Calculated properties

crystal  space group  case  functional  remark  result  measured
GaCo₂Fe  P4/mmm  -  SevenNet-0 (machine-learned potential)  -  atomic volume 11.6 Å^3/atom  GaCo2Fe (Fm-3m): volume = 11.80 Å³/atom (diffraction)
Zr2Si  P4/nmm  -  PBEsol  -  average DOS within approximately ±0.2 eV of the Fermi level 0.599 states/eV per atom  -
Ti₂ZrBa₃O₉  Pmm2  at p = 3 GPa  HSE06  -  theoretical energy band gap 3.61 eV  -
Hg₄CdSeTe₄  Imm2  -  PET-OMAD-S (machine-learned potential)  -  atomic volume 33.4 Å^3/atom  -
delafossite AlAgO₂  R3̄m  under uniaxial strain of -1.6% in the [11̄00] direction  MACE-MPA-0 (machine-learned potential)  -  E_strained − E_unstrained 2.311 meV per atom; uniaxial stress σ (positive in tension) -4.061 GPa  -
Ge2Sn2S3Te  Cm  -  PBEsol  -  photon energy at which the absorption coefficient reaches 10 μm⁻¹ 0.833 eV; reflectance at 589 nm 61.98 %; refractive index at 589 nm 5.139; extinction coefficient κ (λ = 589 nm) 4.047; refractive index at 193 nm 1.183; extinction coefficient κ (λ = 193 nm) 2.005  -
ordered ZnSe₀.₈Te₀.₂  Immm  -  PET-OMat-S (machine-learned potential)  -  lowest Γ-point phonon frequency excluding acoustic modes (imaginary reported as negative) -76.68 cm⁻¹  -
CO  Pnma  at p = 0.5 GPa  SCAN0  doubtful: the result may owe much to the strain of another method's geometry  median optical transition energy E_med 14.02 eV  -